First-principles data

At the hybrid DFT (HSE06) level, BaAu4Sb2 (R-3m) (remark: doubtful: it includes the strain energy of another functional's geometry) shows an E_f of -0.41 eV per atom.
According to DFT (r2SCAN), CrCo (Pnma) (under 20 GPa pressure) has a volume of 9.9 A^3/atom.
At the DFT-PBEsol level, CaTiPb2O6 (P4mm) (+0.75% biaxial strain parallel to (001)) shows a volume of 13.9 A^3/atom.
According to hybrid DFT (HSE06), Na2PtO3 (C2/m) has a calculated electronic band gap of 3.11 eV.
According to rMS-RPBEl, Pt3PdTe8 (R-3m) (remark: doubtful: it includes the strain energy of another functional's geometry) has an E_f of -0.39 eV per atom.
At the hybrid DFT (HSE06) level, K2Sn2O5 (C2/m) shows a threshold energy for strong absorption (10 per micrometer) of 4.240 eV, a R(589 nm) of 7.759 %, a n(589 nm) of 1.772, a k (589 nm) of 0.000, a n(193 nm) of 1.795 and a k (193 nm) of 0.550.
At the hybrid DFT (HSE06) level, ordered Mg0.5Zn0.5CuO2 (Pmm2) (lattice parameters set to MgSn2ZnO4 values) shows a magnetization M of 0.25 μB/atom.
According to DFT (r2SCAN), La4RhLi2In (R-3m) has a density of states within about 0.2 eV of the Fermi energy of 0.842 states/eV per atom.
At the DFT-PBEsol level, Ta7Ni (I4/mmm) (under 1.5 GPa pressure) shows a calculated electronic band gap of 0.00 eV.
At the DFT (LDA) level, PtNi3 (I4/mmm) (ISPIN = 1) shows a density of states within about 0.4 eV of the Fermi energy of 2.083 states/eV per atom.
At the hybrid DFT (HSE06) level, zinc gallium selenide (Fd-3m) shows a calculated minimum direct band gap of 1.541 eV and a mh* (harmonic average over directions) of 0.546 m_e. Experimentally, ZnGa2Se4 (defective stannite, I-42m) has a band gap of 2.44 eV (single crystal, 0 K, temperature-dependent optical absorption).
According to DFT-PBEsol, KLuO2 (P63/mmc) (under 10 GPa pressure) has a volume of 13.8 A^3/atom.
At the hybrid DFT (HSE06) level, Ba2SrWSe6 (C2/m) shows a calculated electronic band gap of 0.55 eV.
At the DFT (r2SCAN) level, Pb2SnZnTe4 (P4/mmm) (under 8 GPa pressure) shows a cell parameter a of 4.286 Å, a length of lattice vector c of 12.07 Å, a ρ of 8.306 g cm⁻³, an average nearest-neighbour interatomic distance of 2.940 Å, a shortest Pb nearest-neighbour distance of 2.968 Å and a maximum first-shell Pb–neighbour separation r_max of 3.065 Å.
At the hybrid DFT (HSE06) level, YHf2Al4 (I4/mmm) shows a calculated electronic band gap of 0.00 eV.
According to MS0, SrPd2GaP (I4mm) has a density of states within about 0.2 eV of the Fermi energy of 0.543 states/eV per atom.
At the hybrid DFT (HSE06) level, ZrTi5AlAs2 (Amm2) shows a density of states within about 0.2 eV of the Fermi energy of 0.267 states/eV per atom.
At the DFT-PBEsol level, BeHg3STe3 (Amm2) shows a calculated electronic band gap of 0.00 eV.
At the optB88-vdW level, C2ZnN2 (I-42d) (under 4 GPa pressure) shows a calculated minimum direct band gap of 5.270 eV.
According to GAM, Ba2TiRuO6 (P4/mmm) (ordered P4/mmm structure with 67% unlike-atom pairs) (remark: doubtful: it includes the strain energy of another functional's geometry) has a relative energy E_rel (reference: Fm-3m ordering) of 20.19 meV atom⁻¹.
According to SevenNet-l3i5 (machine-learned potential), LaIrInGa4 (P4/mmm) has a K0 of 82 GPa.
According to PET-OMat-S (machine-learned potential), La2Fe2O3S2 (I4/mmm) (+2.4% uniaxial strain parallel to [110]) has a strain energy of 4.481 meV atom⁻¹ and a σ (uniaxial, tension positive) of 3.590 GPa.
At the MACE-MPA-0 (machine-learned potential) level, Ni2Cu3Pt3Al2 (Pm) shows a K0 of 163 GPa.
According to DFT (r2SCAN), AgCuHgSnTe4 (I-4) (+3% axial strain along [100] at fixed cross-section) has an average nearest-neighbour interatomic distance of 2.689 Å, a shortest Hg nearest-neighbour distance of 2.900 Å and a maximum first-shell Hg–neighbour separation r_max of 2.901 Å.